DFT results

## Sn<sub>3</sub>TiS<sub>3</sub>Se<sub>5</sub> in Pm
PBE+D3(BJ) results
atomic volume: 23 Å³/atom

## Al<sub>5</sub>Ru<sub>3</sub>Mo<sub>3</sub> in Cm, +2.4% biaxial strain in the (001) plane
PET-OMat-S (machine-learned potential) results
E<sub>strain</sub>: 9.499 meV/atom
avg. in-plane stress (+ = tension): 3.682 GPa

## Ni<sub>3</sub>Sb in Pm-3m
LDA results
atomic volume: 12 Å³/atom
lab value: Ni3Sb (Pmmn): volume = 13.02 Å³/atom (diffraction)

## Al<sub>2</sub>Nb<sub>3</sub>TiC<sub>2</sub> in P-3m1, -2% biaxial strain in the (0001) plane
GGA-PBE results
lattice parameter a: 3.033 angstrom
c lattice constant: 28.25 angstrom
volumetric mass density: 5.972 g/cm³
average distance from each atom to its closest neighbor: 2.326 angstrom
shortest bond length from Ti to its first coordination sphere: 2.096 angstrom
distance from Ti to its farthest first-shell neighbor: 2.096 angstrom

## InAuS<sub>3</sub> in Cc, on the lattice of AuGaS3
HSE06@PBE results
remark: doubtful: the step to a band edge, which was taken from another method's bands, may not hold here
calculated electronic band gap: 0.8 eV

## Fe2CoAg in Pmmm
GGA-PBEsol results
N(E<sub>F</sub>): 0.687 states/eV per atom
average v<sub>F</sub>: 3.381 10⁵ m/s
spin polarization P close to the Fermi level: -48.24 %
largest local magnetic moment (spin contribution): 2.610 μ_B

## LaTaO4 in Cmc21, at 6 GPa
GGA-PBEsol results
conduction-band effective mass: 0.94 m_e

## ZrAl in P-6m2
PET-MAD-S 1.6 (machine-learned potential) results
remark: without LO-TO splitting
ω<sub>max</sub>(Γ): 329 cm^-1